{"compound": "PbSn3O8", "space_group": "Cmmm, orthorhombic", "method": "DFT (r2SCAN)", "ε_elec from r2SCAN": 4.69}
{"compound": "EuMg2N2", "space_group": "P-3m1, trigonal", "method": "DFT (r2SCAN)", "shear modulus μ [GPa]": 78, "Young's modulus (Y) [GPa]": 188}
{"compound": "RbFe2F6", "space_group": "Fd-3m, cubic", "method": "r2SCAN+rVV10", "volume [Å³/atom]": 15.3, "measured": "RbFe2F6 (Pnma): volume 14.78 Å³/atom (296 K, diffraction)"}
{"compound": "HgC2H6", "space_group": "Pnnm", "method": "r2SCAN+D3", "calculated density [g/cm^3]": 3.96}
{"compound": "BaThO3", "space_group": "I4/mcm", "method": "DFT (r2SCAN)", "calculated density [g/cm^3]": 7.54, "energy above the convex hull of competing phases [meV/atom]": 33, "cohesion energy [eV/atom]": 6.90, "measured": "BaThO3 (phase not stated): density 7.66 g/cm³"}
{"compound": "Cs2CrO3", "space_group": "C2/c, monoclinic", "method": "r2SCAN+U", "remark": "the magnetic order is undecided", "largest local moment [μ_B]": 1.59, "saturation magnetisation μ_0M_s [T]": 0.20, "energy of the lowest non-ferromagnetic order relative to the ferromagnetic state [meV per magnetic atom]": 0.0}
{"compound": "Hg2WS2", "space_group": "P3m1", "method": "r2SCAN+rVV10", "bulk modulus B0 [GPa]": 46}
{"compound": "LiScS2", "space_group": "P2/m, monoclinic", "method": "DFT (r2SCAN)", "formation energy from the elements [eV/atom]": -2.01}
{"compound": "Mn2FeTiO6", "space_group": "P1, triclinic", "method": "r2SCAN+U", "calculated band gap [eV]": 0.57}
{"compound": "FePBr8", "space_group": "F-43m, cubic", "method": "DFT (PBE)", "calculated density [g/cm^3]": 2.70, "energy above the convex hull of competing phases [meV/atom]": 34, "cohesion energy [eV/atom]": 2.31}
{"compound": "lithium thiogallate", "space_group": "P212121, orthorhombic", "method": "DFT (r2SCAN)", "volume [Å³/atom]": 20.8, "measured": "LiGaS2 (Pna21): volume 19.90 Å³/atom (diffraction)"}
{"compound": "Ag2Au4S3", "space_group": "P-3m1, trigonal", "method": "r2SCAN+rVV10", "net magnetic moment μ [Bohr magnetons per atom]": 0.00}
{"compound": "Cs2NaScH6", "space_group": "Fm-3m", "method": "DFT (r2SCAN)", "net magnetic moment μ [Bohr magnetons per atom]": 0.00}
{"compound": "Ba2PdO2F2", "space_group": "I4/mmm, tetragonal", "method": "DFT (PBE)", "volume [Å³/atom]": 17.8, "measured": "volume 17.19 Å³/atom (diffraction)"}
{"compound": "Cs2NbBr6", "space_group": "I4/mmm, tetragonal", "method": "hybrid DFT (HSE06)", "calculated band gap [eV]": 1.45}
{"compound": "Zr2Cu2Pb", "space_group": "P4/mbm, tetragonal", "method": "DFT (r2SCAN)", "net magnetic moment μ [Bohr magnetons per atom]": 0.00}